DFT results

Task: estimate the HISS result for PtAl4 [R-3m] (on the lattice of NiAl4) (remark: without LO-TO splitting).
Answer: top zone-centre optical mode 435 1/cm

Q: What does mTASK give for Ag4Au2TaNbSe3S5 [Pm]?
A: The harmonic average of the effective mass of holes over crystal directions is 0.677 m_e.

Q: What does PET-OMat-S (machine-learned potential) give for YAlSn [P-6m2]?
A: The c44 is 34.41 GPa, the Hill-averaged Poisson ratio is 0.337, the polycrystalline longitudinal sound velocity is 4.258 km/s, the isotropic aggregate VS is 2.110 km/s and the ΘD (elastic) is 244.5 K.

Task: estimate the r²SCAN result for IrNiGeSi [Pmc21].
Answer: density ρ 10.55 g/cm3, mean nearest-neighbour distance 2.355 Å, cell length a 3.433 Å, lattice parameter b 5.952 Å, cell length c 5.418 Å and average distance from the Ir site to its 10 nearest neighbors 2.633 Å

Task: estimate the PET-OMAD-S (machine-learned potential) result for Zn4GeSe5 [I4] (remark: without LO-TO splitting).
Answer: top zone-centre optical mode 198 1/cm

Task: estimate the LDA result for B2 YIr [Pm-3m].
Answer: average volume per atom 19 Å³/atom
Experiment gives YIr (Pm-3m) a volume of 19.65 Å³/atom (diffraction).

Q: What does HSE06 give for Pb2MgSe2Te [Immm]?
A: The calculated band gap Eg is 0.7 eV.

Q: What does PET-MAD-S 1.6 (machine-learned potential) give for ordered Hf0.5Zr0.5Pd2 [Cmmm]?
A: The highest zone-center phonon frequency of the computed cell is 204.3 1/cm and the HfPd2–ZrPd2 mixing energy (I4/mmm endmembers as reference) is 1.644 meV per atom.

Task: estimate the OFR2 result for TaW [Cmme].
Answer: average volume per atom 17 Å³/atom

Task: estimate the r²SCAN result for BaRaSe2 [Pmmn] (2 + 2 superlattice).
Answer: density ρ 5.632 g/cm3, mean nearest-neighbour distance 3.341 Å, cell length a 4.767 Å, lattice parameter b 6.754 Å, cell length c 9.548 Å and Ra–neighbour distance averaged over the 6 closest atoms 3.402 Å

Q: What does PBEsol give for BaNiO2 [Cmcm] (+2.4% shear deformation between [001] and [010]) (remark: without LO-TO splitting)?
A: The top zone-centre optical mode is 597 1/cm.

Task: estimate the v2-sregTM result for ScIrAg6 [Fm-3m] (remark: doubtful).
Answer: density of states N(E) averaged over approximately EF ± 0.2 eV 0.526 states/eV per atom

Task: estimate the HSE12 result for YLuV2Se8 [I-4] (ε_biax = -0.75% in the (001) plane).
Answer: calculated band gap Eg 1.2 eV

Task: estimate the r2SCAN+D3(BJ) result for TiPtS2Se2 [P-3m1] (at a pressure of 1.5 GPa) (remark: without LO-TO splitting).
Answer: top zone-centre optical mode 349 1/cm

Q: What does AM05 give for Pt10PbGe [P-1]?
A: The density of states N(E) averaged over approximately EF ± 0.4 eV is 0.783 states/eV per atom.

Task: estimate the GFN1-xTB (tight binding) result for Cu8Ag [I4/mmm].
Answer: Hill shear modulus 20.71 GPa, Young's modulus (Voigt–Reuss–Hill average) 57.20 GPa, c11 114.9 GPa, c12 56.79 GPa, c13 69.36 GPa and c33 98.42 GPa

Q: What does mBEEF give for Sn2GeSi [P3m1]?
A: The formation energy from the elements is 0.2 eV per atom.

Q: What does r²SCAN give for Ga4AlN4Sb [R3m]?
A: The average volume per atom is 14 Å³/atom.

Task: estimate the r²SCAN result for Ba2SrSO6 [Fm-3m].
Answer: average volume per atom 14 Å³/atom

Q: What does optPBE-vdW give for Pt3Al [Fm-3m]?
A: The density of states N(E) averaged over approximately EF ± 0.2 eV is 0.588 states/eV per atom and the average electron speed at the Fermi level is 4.274 10⁵ m/s.

Task: estimate the PET-OMAD-S (machine-learned potential) result for TiRhAl2 [P4/mmm].
Answer: Hill shear modulus 80.58 GPa, Young's modulus (Voigt–Reuss–Hill average) 202.0 GPa, c11 241.2 GPa, c12 81.20 GPa, c13 101.3 GPa and c33 184.8 GPa

Task: estimate the AM05 result for TiPtAu [P4/nmm].
Answer: average volume per atom 16 Å³/atom

Q: What does PBEsol give for Mg6Bi2N [Fm-3m]?
A: The formation energy from the elements is -0.3 eV per atom.

Task: estimate the EV93 result for RbCa2O6At [R-3] (remark: doubtful).
Answer: harmonic average of the effective mass of holes over crystal directions 4.753 m_e

Task: estimate the PBEsol result for orthorhombic barium indate.
Answer: calculated lowest direct band-gap energy E_dir 0.993 eV
When Ba2In2O5 (Ima2) is measured, the optical gap is 2.94 eV (at an unstated temperature, by diffuse reflectance spectroscopy, on a polycrystal).

Task: estimate the rev-vdW-DF2 result for NaSnP [P63mc].
Answer: formation energy from the elements -0.3 eV per atom

Q: What does rev-vdW-DF2 give for orthorhombic silicon disulfide (-2.25% strain along [010], no Poisson relaxation)?
A: The calculated band gap Eg is 2.5 eV.

Task: estimate the PBEsol result for Ga2AlP2Sb [P3m1] (at 1.5 GPa).
Answer: lowest q = 0 optical phonon frequency ν_opt (minus sign if imaginary) 48.14 1/cm, κl,avg (300 K) 19.02 W/(m K), basal-plane (⊥ c) lattice thermal conductivity at T = 300 K 22.32 W/(m K), κL along the c axis at 300 K 12.44 W/(m K) and average lattice thermal conductivity of the isotopically pure crystal at 300 K 19.36 W/(m K)

Q: What does PBEsol give for CsNa2As [R-3m]?
A: The lowest q = 0 optical phonon frequency ν_opt (minus sign if imaginary) is 29.03 1/cm.

Task: estimate the LDA result for Pt4Pd3Si [I4/mmm].
Answer: density of states N(E) averaged over approximately EF ± 0.2 eV 1.014 states/eV per atom

Q: What does r2SCAN+D3(BJ)-ATM give for FrLuSe2 [R-3m] (remark: without LO-TO splitting)?
A: The top zone-centre optical mode is 172 1/cm.

Q: What does HSE06 give for ScTi5 [P-62m] (remark: doubtful: it includes the strain energy of another functional's geometry)?
A: The formation energy from the elements is 0.0 eV per atom.